Task: estimate the PET-OMat-S (machine-learned potential) result for WMoCo<sub>2</sub> in Cmmm (remark: without LO-TO splitting).
Answer: maximum zone-center phonon frequency (no LO-TO splitting) 241 cm⁻¹

When Ge0.875Sn0.125 (alloy, diamond cubic, biaxially strained, Fd-3m) is measured, the highest zone-centre phonon is 295 cm⁻¹ (film, 125 K, Raman spectroscopy).
Q: What does GFN1-xTB (tight binding) give for SnGe<sub>7</sub> in Amm2 (remark: without LO-TO splitting)?
A: The maximum zone-center phonon frequency (no LO-TO splitting) is 240 cm⁻¹.

Q: What does DFT-PBEsol give for YLu<sub>3</sub>Ni<sub>4</sub>Sb<sub>4</sub> in P-43m (at 9 GPa) (remark: without LO-TO splitting)?
A: The maximum zone-center phonon frequency (no LO-TO splitting) is 251 cm⁻¹.

In the lab, AlN (F-43m) shows a highest zone-centre phonon of 646 cm⁻¹ (film, infrared spectroscopic ellipsometry).
Task: estimate the DFT-PBE result for layered hexagonal AlN in P6<sub>3</sub>/mmc (-1.5% biaxial strain in the (10-10) plane) (remark: without LO-TO splitting).
Answer: maximum zone-center phonon frequency (no LO-TO splitting) 684 cm⁻¹

Experiment gives PbSe (Fm-3m) a zone-centre TO phonon of 44 cm⁻¹ (300 K).
Task: estimate the MS2 result for rocksalt PbSe in Fm-3m (remark: without LO-TO splitting).
Answer: maximum zone-center phonon frequency (no LO-TO splitting) 55 cm⁻¹

Q: What does PET-MAD-S 1.6 (machine-learned potential) give for SnSiO<sub>4</sub> in Cmmm (-1% biaxial strain in the (001) plane) (remark: without LO-TO splitting)?
A: The maximum zone-center phonon frequency (no LO-TO splitting) is 873 cm⁻¹.

Q: What does DFT-PBE give for Hf8O13 in R-3 (remark: without LO-TO splitting)?
A: The maximum zone-center phonon frequency (no LO-TO splitting) is 740 cm⁻¹.

Q: What does DFT-PBEsol give for ZrCrN<sub>2</sub> in P4/mmm (remark: without LO-TO splitting)?
A: The maximum zone-center phonon frequency (no LO-TO splitting) is 570 cm⁻¹.

Q: What does DFT-PBEsol give for CoTi in Pm-3m (remark: without LO-TO splitting)?
A: The maximum zone-center phonon frequency (no LO-TO splitting) is 235 cm⁻¹.

Task: estimate the SevenNet-l3i5 (machine-learned potential) result for ScYN2 in C2/m (remark: without LO-TO splitting).
Answer: maximum zone-center phonon frequency (no LO-TO splitting) 592 cm⁻¹

Task: estimate the PET-OMAD-S (machine-learned potential) result for In<sub>10</sub>GaPb in C2 (remark: without LO-TO splitting).
Answer: maximum zone-center phonon frequency (no LO-TO splitting) 120 cm⁻¹

Q: What does DFT-PBEsol give for rutile-type CaBr<sub>2</sub> (-2% uniaxial strain along [110]) (remark: without LO-TO splitting)?
A: The maximum zone-center phonon frequency (no LO-TO splitting) is 212 cm⁻¹.

Task: estimate the PET-OMat-S (machine-learned potential) result for Nb<sub>3</sub>Au in Pm-3n (remark: without LO-TO splitting).
Answer: maximum zone-center phonon frequency (no LO-TO splitting) 235 cm⁻¹

Q: What does MACE-MPA-0 (machine-learned potential) give for SnPb<sub>3</sub>Ge<sub>4</sub> in P-43m (remark: without LO-TO splitting)?
A: The maximum zone-center phonon frequency (no LO-TO splitting) is 164 cm⁻¹.

Q: What does DFT-PBEsol give for Cr<sub>3</sub>TaCN<sub>3</sub> in P3m1 (+1.6% uniaxial strain along [0001], other dimensions held) (remark: without LO-TO splitting)?
A: The maximum zone-center phonon frequency (no LO-TO splitting) is 727 cm⁻¹.

Q: What does DFT-PBE give for NaCl-type HfC (remark: without LO-TO splitting)?
A: The maximum zone-center phonon frequency (no LO-TO splitting) is 426 cm⁻¹.